Simulation summary

Task: estimate the PET-OMAD-S (machine-learned potential) result for SrPd2SiP in I4mm, tetragonal.
Answer: bulk modulus 109 GPa

Q: What does DFT-PBEsol give for Mg3ZnS2Se2 in R3m, rhombohedral?
A: The lowest optical phonon at the zone centre (negative if imaginary) is 38.15 cm⁻¹, the mean electronic relative permittivity is 4.936, the long-wavelength refractive index (mean over directions) is 2.222 and the birefringence (extraordinary less ordinary index) is -0.031.

Q: What does hybrid DFT (HSE06) give for GaAl3N2Sb2 in P3m1, trigonal (remark: without LO-TO splitting)?
A: The highest zone-center phonon frequency is 739 cm⁻¹.

Q: What does DFT (r2SCAN) give for potassium lithium copper bromide (KLiCu2Br4) in I222, orthorhombic (uniaxial strain ε = -1% along [010])?
A: The volume is 28 Å³ per atom.

Q: What does SevenNet-l3i5 (machine-learned potential) give for magnesium mercury oxide (MgHgO2) in C2/c, monoclinic?
A: The bulk modulus is 91 GPa.

Task: estimate the DFT (r2SCAN) result for lithium barium phosphide (Li4BaP2) in R-3m, rhombohedral.
Answer: computed smallest direct gap 1.705 eV

Q: What does r²SCAN+D3(BJ) give for WZrS2Se2 in P3m1, trigonal?
A: The density of states within about 0.2 eV of the Fermi level is 0.279 states/eV per atom.

Q: What does evGW0@PBEsol give for scandium indium aluminum nitride (Sc2InAlN4) in P2/m, monoclinic (uniaxial strain ε = +1.2% along [100])?
A: The computed smallest direct gap is 3.052 eV.

Task: estimate the DFT-PBEsol result for Hg4S2SeTe in C2/m, monoclinic (using the Pb4S2SeTe cell parameters) (remark: doubtful: a control may not isolate what it is meant to, or may not be quite as described).
Answer: density of states within about 0.2 eV of the Fermi level 0.355 states/eV per atom

In experiments on CdS (P63mc), the electron mobility is 350 cm²/(V s) (300 K, undoped).
Q: What does PBEsol on HSE06 bands+SOC give for NaCl-type CdS (remark: doubtful: the k-mesh, or the interpolation on it, may be too coarse)?
A: The electron mobility at 300 K (mean over directions) is 194.4 cm²/(V s), the electron mobility at 300 K (along the stress) is 194.4 cm²/(V s) and the electron mobility at 300 K (across the stress, on average) is 194.4 cm²/(V s).

Experiment gives AgInO2 (R-3m) a band gap of 2.05 eV (3-layer polytype, powder, diffuse reflectance).
Q: What does QSGW give for 3R-AgInO2?
A: The computed band gap is 2.6 eV.

Task: estimate the SevenNet-0 (machine-learned potential) result for Y2Fe2Ga in Immm (remark: doubtful: it relaxed to a cell whose proportions differ from the given one's by over 8%; without LO-TO splitting).
Answer: highest zone-center phonon frequency 211 cm⁻¹

Q: What does DFT-PBEsol give for La4Se3SCl4 in Pm, monoclinic?
A: The longitudinal speed of sound in a polycrystal is 4.559 km/s, the transverse speed of sound in a polycrystal is 2.445 km/s and the elastic Debye temperature is 282.1 K.

Q: What does hybrid DFT (HSE06) give for hafnium iron sulfide (Hf5FeS6) in P-31m, trigonal (remark: not the ground state)?
A: The computed band gap is 0.0 eV.

Task: estimate the DFT-PBEsol result for Mg2NCl in R-3m.
Answer: volume 14 Å³ per atom

Q: What does TM give for MgHfGeO5 in Cmc21, orthorhombic (remark: doubtful)?
A: The hole mass (harmonic mean over directions) is 2.640 m_e.

Task: estimate the DFT (r2SCAN) result for NbPd2Zn in I4/mmm.
Answer: volume 15 Å³ per atom

Q: What does DFT (LDA) give for SbP3O4F4 in P1 (on the lattice of SbAs3O4F4)?
A: The computed band gap is 2.9 eV.

Task: estimate the PET-OMat-S (machine-learned potential) result for Zn7S4Se3 in R3m, rhombohedral.
Answer: elastic constant C44 26.18 GPa, Poisson's ratio (Hill average) 0.290, longitudinal speed of sound in a polycrystal 4.784 km/s, transverse speed of sound in a polycrystal 2.604 km/s and elastic Debye temperature 310.3 K

Q: What does DFT (LDA) give for B5N4P in I-4, tetragonal?
A: The formation energy is -1.0 eV per atom.

Q: What does DFT (r2SCAN) give for Zr2CO in R-3m (at 4 GPa)?
A: The resistivity times mean free path, ρλ (in the basal plane) is 9.276 10⁻¹⁶ Ω m² and the resistivity times mean free path, ρλ (along c) is 28.69 10⁻¹⁶ Ω m².

Task: estimate the DFT (r2SCAN) result for SiGe in P3m1, trigonal (at a pressure of 4.5 GPa).
Answer: volume 20 Å³ per atom

Q: What does hybrid DFT (HSE06) give for magnesium mercury selenide (MgHgSe2) in Cm, monoclinic?
A: The lattice constant a is 14.24 Å, the lattice constant b is 4.309 Å, the lattice constant c is 7.380 Å, the density is 5.707 g/cm³, the mean distance to the nearest neighbour is 2.601 Å and the β of the conventional cell is 100.2 °.

Task: estimate the DFT (r2SCAN) result for La2LuZr3Ga4 intermetallic in C222, orthorhombic.
Answer: volume 24 Å³ per atom